Calculated properties

| compound | space group | case | method | remark | result | expt. |
|---|---|---|---|---|---|---|
| Ge3 Si5 | Amm2 | - | PBEsol | - | formation enthalpy 0.01 eV per atom | - |
| C1 Cr1 N1 Ti1 | Cm | uniaxial strain ε = +1.2% along [010] | LAK | - | computed band gap 0.00 eV | - |
| Ni1 O3 Sc1 | P4mm | - | PBE+U | - | electronic DOS in a window of about ±0.2 eV centered on the Fermi energy 0.195 states/eV per atom | - |
| β-trigermanium tetranitride | - | ε_biax = +2.4% in the (0001) plane | PBE | - | strain energy per atom 16.94 meV/atom; mean in-plane stress (negative in compression) 8.494 GPa | - |
| Ru2GaP | P21 | -3% uniaxial strain along [001], other dimensions held | PBEsol | - | strain energy per atom 12.20 meV/atom; applied uniaxial stress (σ > 0 for tension) -9.609 GPa | - |
| rutile titanium(IV) oxide | P4_2/mnm | constrained to the MoO2 lattice | PBE | - | bulk modulus B0 142 GPa | unstrained TiO2 (rutile, P42/mnm): bulk modulus = 210.6 GPa (298 K, Reuss value from single-crystal elastic constants) |
| Cr4 Se1 Te3 | P4mm | - | SevenNet-l3i5 (machine-learned potential) | doubtful: it includes the strain energy of another functional's geometry | formation enthalpy -0.09 eV per atom | - |
| Ba1 Cr1 Cu1 O5 Y1 | P4mm | - | PBEsol | - | mean atomic volume 12.4 Å³ per atom | - |
| hexagonal cadmium(II) telluride | - | - | PBEsol | without LO-TO splitting | highest-frequency Γ mode without LO–TO splitting 145 cm-1 | CdTe (F-43m): highest zone-centre phonon = 141 cm⁻¹ (Raman scattering) |
| Fe3 Ni4 Pd4 Pt1 | Pmm2 | - | AM05 | - | electronic DOS in a window of about ±0.4 eV centered on the Fermi energy 0.963 states/eV per atom; spin polarisation near the Fermi level -57.86 %; largest local magnetic moment (spin contribution) 3.277 μ_B | - |
| h-boron nitride | P6_3/mmc | uniaxial strain ε = +1% along [11-20] | rev-vdW-DF2 | - | mean atomic volume 9.1 Å³ per atom | unstrained BN (P63/mmc): volume = 9.04 Å³/atom (diffraction) |
| indium metal | P6_3/mmc | - | r2SCAN | without LO-TO splitting | highest-frequency Γ mode without LO–TO splitting 112 cm-1 | - |
| WHfSe2Te2 | P-6m2 | - | r2SCAN+D3(BJ) | - | mean atomic volume 24.8 Å³ per atom | - |
| As1 Bi1 Se1 Te2 | - | 2D sheet, constrained to the BiSbSeTe2 lattice | LDA | - | E_vac − E_CBM 5.13 eV | - |
| GaAl2PAs2 | P3m1 | at 2 GPa | PBEsol | without LO-TO splitting | highest-frequency Γ mode without LO–TO splitting 433 cm-1 | - |
| AgNbO3 | Pm-3m | - | PBEsol | - | lattice constant a 3.943 Å; crystallographic density Dx 6.739 g/cc; mean nearest-neighbour distance 2.135 Å | a = 3.96 Å (cubic Pm-3m, 903 K); AgNbO3 (phase not stated): density = 6.8 g/cm³ (theoretical (X-ray) density) |
| germanium(II) sulfide | - | 2D sheet, uniaxial Δa/a0 = -1.5%, with a the shortest lattice vector | PBE+D3 | - | ionisation energy 5.13 eV | - |
| Nb1 S8 W3 | P-6m2 | - | PBE | doubtful: it includes the strain energy of another functional's geometry | formation enthalpy -0.90 eV per atom | - |
| Bi1 O6 Sr2 Ta1 | I4/m | - | TPSS | doubtful: it includes the strain energy of another functional's geometry | formation enthalpy -2.57 eV per atom | - |
| Br1 Cl5 Cs2 Tl2 | I4mm | uniaxial strain ε = -2.4% along [100] | PBEsol | doubtful | directionally averaged hole effective mass (harmonic mean) 0.558 m_0 | - |
| Hf1 N3 Zr2 | C2/m | C2/m atomic arrangement | PBEsol | - | mean atomic volume 11.7 Å³ per atom | - |
| As1 Nb4 P3 | Cm | - | PBEsol | - | total-energy difference E − E(ordered Pmm2) 4.696 meV/atom | - |
| wurtzite ZnTe | P63mc | +0.8% biaxial strain in the (0001) plane | bond-order (force field) | - | mean atomic volume 27.7 Å³ per atom | unstrained ZnTe (P63mc): volume = 27.59 Å³/atom (diffraction) |
| dyscrasite (Ag3Sb) | Pmm2 | - | r2SCAN | - | electronic DOS in a window of about ±0.2 eV centered on the Fermi energy 0.285 states/eV per atom; avg. Fermi velocity vF 9.478 10⁵ m/s | - |